We ran PBEsol on Mg2Cd8S6Te3Se in No. 6 and found that its effective mass of electrons is 0.10 m0.
We ran r²SCAN on the (100) surface of Nb6WPt in I4/mmm (4.6 Å film) and found that its mean nearest-neighbor separation is 2.654 Å, its film thickness measured between the outermost atomic centers is 2.218 Å and its smallest interatomic separation is 2.568 Å.
We ran LDA+U on Sr2V2O7(110) surface in No. 12 (t_film = 17.6 Å) and found that its calculated min. direct gap is 3.419 eV. As measured, bulk Sr2V2O7 (P-1) has a band gap of 2.97 eV (powder, UV-visible absorption edge).
When VRhNi2 in No. 123 is calculated with r²SCAN, the bulk modulus B is 250 GPa.
When a 2D form of Ge2Bi2S5 in No. 164 (1 layer thick) is calculated with HSE06, the electron affinity χ is 5.03 eV.
We ran BEEF-vdW on ScPd4CuGa2 in No. 123 and found that its DOS within ~0.4 eV of E_F is 0.503 states/eV per atom.
When the neutral Th vacancy (VTh) in Rb2ThCl2I4 in No. 12 (36-atom cell, chemical potentials of the pure elements) is calculated with PBEsol, the formation energy E_f is 8.45 eV.
We ran r²SCAN on GaAlNAs(100) surface in No. 31 (t_film = 5.2 Å) and found that its ionization potential is 5.28 eV.
We ran PBEsol on Zr2Co2Sn(110) surface in No. 65 (t_film = 3.7 Å) (remark: doubtful) and found that its DOS within ~0.2 eV of E_F is 1.047 states/eV per atom.
We ran PBEsol on a neutral Sn-on-Si antisite (site 1 of 3) in Sn3Si3CGe5 in Cm (36-atom cell) and found that its DOS within ~0.4 eV of E_F is 0.071 states/eV per atom.
When Mg5ZnGa4 in No. 123 is calculated with rMS-RPBEl, the DOS within ~0.2 eV of E_F is 0.336 states/eV per atom.
When a 2D form of HfTaV2S8 in No. 10 (N = 2 layers) is calculated with r2SCAN+D3(BJ), the work function Φ is 5.90 eV.